According to DFT-r2SCAN, inverse Heusler RhFe2Si has a largest atomic moment of 3.02 μB, a magnetisation of 1.24 T, a size of the spin polarisation at Fermi level of 32 % and a lead of parallel spins over the best other order of 163 meV per magnetic atom.

At the r²SCAN+rVV10 level, In2Ba3O5Cl2 in #139 shows an energy of formation of -2.60 eV/atom.

At the DFT-r2SCAN level, monoclinic MnCuO2 shows a bulk modulus of 129 GPa. As measured, it has a bulk modulus of 116 GPa (monoclinic distorted delafossite, powder, synchrotron XRD in diamond anvil cell).

According to DFT-HSE06, Pt3Si2S6 in R-3m has a theoretical least direct gap of 2.83 eV.

At the DFT-r2SCAN level, GaAsO3 in #148 shows a density of 4.62 g/cm³, an energy above competing phases of 25 meV/atom and a cohesive energy of 4.50 eV/atom.

According to DFT-r2SCAN, UOs2Be2 in I4/mmm has a states at Fermi level of 0.798 per eV per atom.

According to DFT-PBE, the (100) surface of rock-salt YTe in Fm-3m has a work function of 3.23 eV.

According to DFT-PBE, Fe3Ni6Se4S4 in #160 has an energy of formation of -0.34 eV/atom.

At the DFT-PBE level, InPtGd in #189 shows a largest atomic moment of 6.98 μB, a magnetisation of 0.00 T, a size of the spin polarisation at Fermi level of 0.0 % and a lead of parallel spins over the best other order of -4 meV per magnetic atom.

At the an optimally tuned hybrid (PBE-based) level, Cd2GeSe4 in #82 shows a tuned share of exact exchange at short range of 30.4 % and a spread of the Wannier function that it's tuned on of 2.88 Å².

At the r²SCAN+D4 level, Si2H6IBr in #4 shows a density of 2.41 g/cm³ and an energy above competing phases of 1 meV/atom.

According to r²SCAN+U, HfCoBr5F in #4 has a largest atomic moment of 2.59 μB, a magnetisation of 0.00 T and a lead of parallel spins over the best other order of -1 meV per magnetic atom.

At the r²SCAN+D4 level, Ag4SO4 in I-4 shows a volume of 15.2 Å³/atom.

According to HSE06 with spin-orbit coupling, Cs2PtP2 in Cmcm has a theoretical band gap of 1.66 eV.

According to DFT-HSE06, CdSrNa2As2 in #26 has a theoretical band gap of 0.72 eV.

At the DFT-HSE06 level, HfMgF6 in #225 shows a net moment of 0.00 μB/atom.

At the r²SCAN+rVV10 level, Ta2CoNiTe2 in #160 (remark: the magnetic order is undecided) shows a largest atomic moment of 0.64 μB, a magnetisation of 0.09 T, a size of the spin polarisation at Fermi level of 95 % and a lead of parallel spins over the best other order of -0.2 meV per magnetic atom.

According to DFT-PBE, Li7Sn in Fm-3m has an energy of formation of -0.17 eV/atom.

According to DFT-r2SCAN, Ta5Ge3 in #140 has a bulk modulus of 211 GPa.

According to DFT-r2SCAN, Hg7Ba2Te8 in #89 has a density of 7.67 g/cm³, an energy above competing phases of 13 meV/atom and a cohesive energy of 2.13 eV/atom.

According to r²SCAN fit to orders, mean field, Cr2CdTe4 in #227 has a mean-field Curie temperature by the fit to orders of 350 K.

According to DFT-r2SCAN, tetragonal Bi2Pd has an energy of formation of -0.15 eV/atom.

According to DFT-r2SCAN, MnCo4Li3O8 in #2 has a volume of 8.8 Å³/atom.

At the DFT-r2SCAN level, Ba3CoC3N3 in #176 shows an energy of formation of -0.73 eV/atom.

According to DFT-PBE, BeNa3ICl4 in #129 has a density of 2.38 g/cm³, an energy above competing phases of 22 meV/atom and a cohesive energy of 3.15 eV/atom.

According to DFT-r2SCAN, K3BP2 in #15 has a volume of 30.4 Å³/atom. As measured, K3BP2 (C2/c) has a volume of 29.20 Å³/atom (diffraction).

At the DFT-HSE06 level, Ga2Dy4Ba9O18 in #69 shows a volume of 17.4 Å³/atom.

At the DFT-r2SCAN level, InCo2TeSe2 in #119 shows a volume of 25.4 Å³/atom.

At the DFT-r2SCAN level, BiGdO3 in #148 shows a volume of 15.9 Å³/atom.

At the r²SCAN+rVV10 level, RhTe6Cl3 in #167 shows a volume of 28.0 Å³/atom.

At the DFT-HSE06 level, TiBa2O4 in #139 shows a theoretical least direct gap of 3.48 eV.

At the DFT-r2SCAN level, LiMgTl2 in R-3m shows a net moment of 0.00 μB/atom.